Within r²SCAN, a neutral O monovacancy (V(O)) (next to 1 Si and 2 Ti) in TiSiO₄ [Pnc2, orthorhombic] (24-atom cell, from the pure elements) (remark: doubtful: it includes the strain energy of another functional's geometry) is found to have a formation energy of 6.16 eV.

Within GGA-PBEsol, V substituting for Ti (site 1 of 3) in TiSiC2 [P3m1] (1 in 9) is found to have a lattice parameter a of 3.174 Å, a length of lattice vector c of 15.79 Å, an average nearest-neighbor distance at the 4-coordinate dopant site of 1.901 Å and a change in average atomic volume of -0.849 %.

Ca incorporated on the Ba sublattice (Ca(Ba)) in cubic perovskite BaZrO₃ (1 in 8) was studied in GGA-PBEsol, where its substitution energy equals 0.60 eV.

Within GGA-PBEsol, the (100) surface of LaSi2NbO8 [I-4m2] (6.9 Å film) is found to have an E_vac − E_VBM of 7.21 eV.

Within PET-OMat-S (machine-learned potential), InGa₃SbP₃ [R3m, rhombohedral] is found to have a modulus of rigidity (Hill average) of 35.27 GPa, a VRH Young's modulus of 88.26 GPa, a max. Γ phonon freq. (computed cell) of 316.2 cm⁻¹, a mixing energy relative to In₄SbP₃ and Ga₄SbP₃ in the P-43m structure of 16.09 meV per atom, a VRH Poisson's ratio of 0.251 and an empirical-model Hv of 5.325 GPa.

Within GGA-PBEsol, MnSb [P6₃/mmc, hexagonal] is found to have a magnetic moment per atom of 1.44 μB per atom. As measured, it has a saturation moment per atom of 1.75 μB (0 K).

LaScO3 [R-3c] was studied in GGA-PBEsol, where its atomic volume equals 13.1 Å3/atom. When LaScO3 (Pnma) is measured, the volume is 13.31 Å³/atom (diffraction).

the ZrN(10-10) surface [P6₃/mmc, hexagonal] (11.1 Å film) was studied in GGA-PBE, where its near-Fermi-level density of states (DOS, window half-width ≈ 0.2 eV) equals 0.403 states/eV per atom.

Within GGA-PBEsol, As substituting for C (site 5 of 5) in C5Si [P3m1] (under +0.75% of biaxial strain in the (0001) plane ({111} on the underlying cubic axes), 1 in 45) is found to have a substitution energy of 3.60 eV.

Within GGA-PBEsol, the alpha-LiAlO₂(11-20) surface [R-3m, rhombohedral] (7.0 Å film) is found to have a calculated energy gap of 3.29 eV.

Within GGA-PBEsol, Mg incorporated on the Sn sublattice (Mg(Sn)) (site 2 of 4) in Sn₅GeSi₁₀ [P2, monoclinic] (1 in 10) is found to have a substitution energy of 1.09 eV.

Within PBE+D3(BJ), a sheet of GaSe is found to have an E_vac − E_VBM of 5.84 eV.

SnCSi₂₂ [Amm2, orthorhombic] was studied in PET-MAD-S 1.6 (machine-learned potential), where its bulk modulus K equals 89 GPa.

Within PET-OMat-S (machine-learned potential), the Ta₃Ge₂Si₄(001) surface [C2, monoclinic] (6.7 Å film) is found to have a surface energy of 1.64 J/m^2.

B1 PbSe was studied in GGA-PBEsol, where its atomic volume equals 28.3 Å3/atom. In the lab, PbSe (Fm-3m) shows a volume of 28.67 Å³/atom (298 K, diffraction).

Within GGA-PBEsol, VSb₂ [I4/mcm, tetragonal] is found to have a formation energy per atom of -0.13 eV per atom.

Within PET-OMat-S+D3(BJ) (machine-learned potential), the hexagonal ZnS(11-20) surface (7.7 Å film) is found to have a surface energy of 0.62 J/m^2.

Within PET-MAD-S 1.6+D3(BJ) (machine-learned potential), Hg₄Te₃Se [P-43m, cubic] is found to have a formation energy per atom of -0.20 eV per atom.

Within rev-vdW-DF2, the (010) surface of FeNiB2 [P21/m] (7.5 Å film) (remark: doubtful: it includes the strain energy of another functional's geometry) is found to have a surface energy of 3.27 J/m^2.

The (10-10) surface of Li5In4 [P-3m1] (8.2 Å film) was studied in r²SCAN (remark: doubtful: it includes the strain energy of another functional's geometry), where its surface energy equals 0.64 J/m^2.

Within DFT-LDA, the (11-20) surface of MgCdSe2 [P3m1] (6.4 Å film) is found to have an E_vac − E_VBM of 6.18 eV.

Within GGA-PBEsol, the NaC(110) surface [I4₁/acd, tetragonal] (9.5 Å film) is found to have an electron affinity of 1.64 eV.

The (10-10) surface of PbCdSSe [P63mc] (3.6 Å film) was studied in r²SCAN, where its electron affinity equals 3.57 eV.

Hg incorporated on the In sublattice (Hg(In)) (site 2 of 5) in In₅As₃Sb₂ [Cm, monoclinic] (20% Hg) was studied in GGA-PBE, where its calculated energy gap between occupied and unoccupied states equals 0.000 eV.

Within r²SCAN, Sn₃SiGe₂O₁₂ [P2, monoclinic] is found to have a formation energy per atom of -1.81 eV per atom.

Within GGA-PBEsol, Ge₃SSeTe [P3m1, trigonal] is found to have a lattice parameter a of 3.948 Å and a length of lattice vector c of 9.964 Å.

the CoFe(100) surface [Cmmm, orthorhombic] (5.6 Å film) was studied in GGA-PBEsol, where its surface energy equals 2.90 J/m^2.

Within GGA-PBE, P incorporated on the Te sublattice (P(Te)) (site 4 of 5) in Pb₄Zn₂SeTe₅ [Pm, monoclinic] (10% P) (remark: doubtful) is found to have a M_tot per cell of 0.978 μB.

Al5InP4As2 [Cm] was studied in PBE+D3 (remark: doubtful), where its effective mass of electrons equals 0.35 m0.

Within r²SCAN, the GeSi₃(11-20) surface [R3m, rhombohedral] (11.6 Å film, hydrogen-capped) is found to have an E_vac − E_VBM of 4.70 eV.

Within GGA-PBEsol, the InGa₂P₃(100) surface [Imm2, orthorhombic] (7.9 Å film) is found to have a mean nearest-neighbor separation of 2.366 Å, a geometric slab thickness excluding atomic radii of 6.476 Å and a minimum nearest-neighbour distance of 2.320 Å.

Within PW91, a neutral Cd vacancy (next to 3 S and 1 Se) in Cd2Zn6S7Se [P3m1] (48-atom cell) (remark: doubtful: the moment doesn't fit the electron count, so bands are partly filled on this k-mesh) is found to have a M_tot per cell of 0.737 μB and a largest local magnetic moment (spin contribution) of 0.057 μB.